At the PBE level, PbCdSe2 (R-3m, #166) (under biaxial strain of +3% in the (0001) plane) shows a volume of 27.4 Å³ per atom. At the MACE-MPA-0+D3(BJ) (machine-learned potential) level, antifluorite Li2O (under biaxial strain of +0.8% in the (111) plane) shows a volume of 8.0 Å³ per atom. Experiment gives unstrained Li2O (Fm-3m) a volume of 8.19 Å³/atom (diffraction). According to optB88-vdW, Na2CuCl3 (P-3m1) has a volume of 20.3 Å³ per atom. According to PBE, MgZnO2 (P-4m2, #115) has a volume of 12.4 Å³ per atom.